Computed values

Task: estimate the r²SCAN result for K5BaSrSb3 [I-4m2].
Answer: cell volume per atom 43.2 Å^3/atom

Q: What does PBE give for TiW3Cu4 [I4mm]?
A: The cell volume per atom is 14.4 Å^3/atom.

Task: estimate the PET-MAD-S 1.6 (machine-learned potential) result for Ca3Ag3As2P [P-62m].
Answer: cell volume per atom 20.9 Å^3/atom

Q: What does PET-OMAD-S (machine-learned potential) give for chalcopyrite copper indium diselenide [I-42d]?
A: The cell volume per atom is 24.1 Å^3/atom.
Measurements on it find a volume of 24.29 Å³/atom (diffraction).

Task: estimate the PET-MAD-S 1.6 (machine-learned potential) result for SnGe2STe2 [P3m1].
Answer: cell volume per atom 27.4 Å^3/atom

Q: What does PET-OMAD-S (machine-learned potential) give for AlBN2 [P-4m2]?
A: The cell volume per atom is 8.1 Å^3/atom.

Task: estimate the PBEsol result for RbKBi4 [I-4m2].
Answer: cell volume per atom 35.5 Å^3/atom

Task: estimate the PBE result for InGa2AlSb3As [Cm].
Answer: cell volume per atom 30.0 Å^3/atom